Simulation summary

Ta2GaSe2 (R-3m, No. 166)
functional: r²SCAN+D3(BJ)
average DOS within approximately ±0.2 eV of the Fermi level: 0.426 states/eV per atom

Ba2PbZr3O9 (C2), +3.6% biaxial strain in the (100) plane, other dimensions held
functional: r2SCAN
conduction-band effective mass: 0.80 m₀

UGa3 (Pm-3m, No. 221)
functional: PBEsol
average DOS within approximately ±0.4 eV of the Fermi level: 1.220 states/eV per atom
maximum site-projected spin moment: 1.915 μB
measured: ordered moment = 0.95 μB (Cu3Au type, for U, 27 K, neutron diffraction)

scheelite-type SrMoO4, pressure: 8 GPa
functional: HSE06
a-axis length: 5.286 Å
unit-cell parameter c: 11.57 Å
D_calc: 5.084 g/cm^3
average nearest-neighbor distance: 1.880 Å
distance from oxygen to the closest atom in its first coordination shell: 1.755 Å
maximum first-shell bond length around oxygen: 1.755 Å
measured: SrMoO4 (H0_4 type, I41/a) at ambient pressure: a = 5.38, c = 11.98 Å; SrMoO4 (scheelite, I41/a) at ambient pressure: density = 4.662 g/cm³

ordered AlAs0.8Sb0.2 (R-3m, No. 166)
functional: r2SCAN
D_calc: 4.789 g/cm^3
average nearest-neighbor distance: 2.617 Å
a-axis length: 3.747 Å
unit-cell parameter c: 47.60 Å
average distance from the Al site to its 6 nearest neighbors: 2.688 Å

Ni3In (Pm-3m, No. 221)
functional: rVV10
V/N: 13.3 Å³/atom

Ga2O3 (P63/mmc, No. 194)
functional: HSE06
V/N: 10.2 Å³/atom
measured: Ga2O3 (C2/m): volume = 10.44 Å³/atom (273 K, diffraction)

VCo4Ga3 (I4/mmm, No. 139)
functional: PBEsol+DMFT
max. long-lived d moment (PM state): 0.399 μB
maximum instantaneous local moment of a d shell: 1.789 μB
quasiparticle mass renormalization: 1.737

CsRbH2 (P4/mmm), +1.2% biaxial strain in the (110) plane
functional: PBEsol+D3(BJ)
V/N: 23.1 Å³/atom

ScKS2O8 (C2/m, No. 12)
functional: r2SCAN
calculated smallest valence-to-conduction band gap at the same k-point: 5.013 eV

TaPd7 (C2/m, No. 12)
functional: r2SCAN
D_calc: 12.69 g/cm^3
average nearest-neighbor distance: 2.738 Å
a-axis length: 8.810 Å
lattice constant b: 3.931 Å
unit-cell parameter c: 7.818 Å
∠(a, c) of the conventional cell: 116.5 degrees

CaCoSb2 (P4/nmm, No. 129)
functional: r2SCAN
total magnetic moment per atom: 0.24 μ_B/atom

Co3CuSn4 (P3m1, No. 156)
functional: r²SCAN+rVV10
formation energy from the elements: 0.34 eV/atom

TiSi2O6 (C2, No. 5), ε_[010] = +1.2%, uniaxial
functional: r2SCAN
hole effective mass mh* harmonically averaged over directions: 2.791 m₀

SrZnGe2O6 (R-3, No. 148)
functional: r2SCAN
hole effective mass mh* harmonically averaged over directions: 2.241 m₀

HfNiGa (P-62m, No. 189), ε_biax = +1.5% in the (0001) plane
functional: MVS
calculated bandgap energy: 0.00 eV